Simulation summary

PBEsol run on ThNi2B2C (Fmmm) finished: DOS within ~0.4 eV of E_F = 0.506 states/eV per atom
PBEsol run on In4TeS3, sheet (remark: doubtful) finished: VBM depth below vacuum = 5.60 eV
r2SCAN+rVV10 run on WTe2 (Pmn21, no. 31) (remark: doubtful: it includes the strain energy of another functional's geometry) finished: E_form = -0.10 eV per atom [experimental value: formation enthalpy = -38 kJ/mol (single crystal, 298.15 K, fluorine combustion calorimetry)]
GFN1-xTB (tight binding) run on MoW3Se8, sheet (remark: doubtful: the cell and its end members may not have kept one structure) finished: enthalpy of mixing from the two-dimensional end members MoSe2 and WSe2 of the same structure type = 0.270 meV atom⁻¹
PBE run on TaTi3Si4 (Pmmm, no. 47), Ge substitutional on Si (site 2 of 2), 1/16 substitution (remark: doubtful: it includes the strain energy of another functional's geometry) finished: substitution energy E_sub = 0.32 eV
PBE+D3(BJ) run on InGaS2 (P-6m2, no. 187), Mg substitutional on In, 1/8 substitution (remark: doubtful: the moment doesn't fit the electron count, so bands are partly filled on this k-mesh) finished: total spin magnetic moment of the cell = 0.557 Bohr magnetons, maximum atom-resolved spin moment = 0.046 Bohr magnetons
LDA run on NaZnSb (P4/nmm), (100) surface, 11.0 Å film finished: VBM depth below vacuum = 3.51 eV
r2SCAN run on body-centered tetragonal In(0 0 1) slab, 6.7 Å thick film finished: theoretical VBM–CBM gap = 0.00 eV [experimental value: bulk In (I4/mmm): band gap = 0 eV (a metal, no gap)]